Calculated properties

compound & space group & system & experiment & functional & remark & result \\
\hline
inverse perovskite Ba3GeO(1 0 0) surface & Pnma & 15.1 Å slab & Ba3GeO (Pnma): optical gap 0.58 eV (at an unstated temperature, by diffuse reflectance, on a polycrystal) & sX-LDA & doubtful: the gap is so narrow that the bands may be crossed or inverted & calculated direct gap E_g,dir 0.107 eV \\
AlAgSr2(0 1 0) surface & P21/m & 11.6 Å slab & - & r²SCAN & - & surface energy per unit area 0.7 J m-2 \\
Ni5HfSc4 & P4/mmm & - & - & PBEsol & - & DOS near E_F (about ±0.2 eV) 0.747 states/eV per atom; Hill shear modulus 52.59 GPa; Hill Young's modulus E_H 138.2 GPa; C11 192.3 GPa; C12 92.08 GPa; C13 86.71 GPa \\
AgIrMo5Ti & Pmm2 & Pt substituting for Ag (PtAg), 1 of 4 replaced & - & r²SCAN & - & substitution energy E_sub -2.3 eV \\
AgF2H & R-3m & neutral missing Ag atom (VAg), supercell of 32 atoms & - & HSE06 & - & calculated width of the largest electronic gap close to E_F 3.047 eV; total spin magnetic moment of the cell 0.999 Bohr magnetons; max. atomic spin moment m_s 0.242 Bohr magnetons \\
CuLa2Si & R3m & - & - & r²SCAN & - & DOS near E_F (about ±0.4 eV) 0.680 states/eV per atom \\
InGeS3 & - & Zn substituting for In (ZnIn) in a sheet, 1 of 8 replaced & - & r²SCAN & - & total spin magnetic moment of the cell 1 Bohr magnetons; max. atomic spin moment m_s 0.043 Bohr magnetons \\
orthorhombic platinum silicide & Pnma & Mg substituting for Si (MgSi), 1 of 16 replaced & - & r²SCAN & - & substitution energy E_sub -0.9 eV \\
antiferrodistortive strontium titanate & - & W substituting for Sr (WSr), 1 of 8 replaced & undoped SrTiO3 (perovskite, I4/mcm): band gap 3.26 eV (single crystal, 3 K, optical absorption) & r2SCAN+rVV10 & - & calculated width of the largest electronic gap close to E_F 1.965 eV; calculated energy of the lowest unoccupied state relative to the highest occupied state 0.000 eV \\
CoFeVTi(1 1 0) surface & F-43m & 8.2 Å slab & - & r²SCAN & doubtful & ⟨d_NN⟩ 2.449 Å; vertical distance between the film's topmost and bottommost nuclei 6.468 Å; min. internuclear distance 2.353 Å \\
VTiW2O8(1 0 0) surface & Imm2 & 10.1 Å slab & - & PBEsol & - & DOS near E_F (about ±0.2 eV) 0.389 states/eV per atom; spin polarisation of the electronic states near the Fermi level 8.23 %; max. atomic spin moment m_s 0.612 Bohr magnetons \\
Al3Ag(0 1 0) surface & Pmmn & 8.0 Å slab & - & WC & doubtful & DOS near E_F (about ±0.2 eV) 0.345 states/eV per atom \\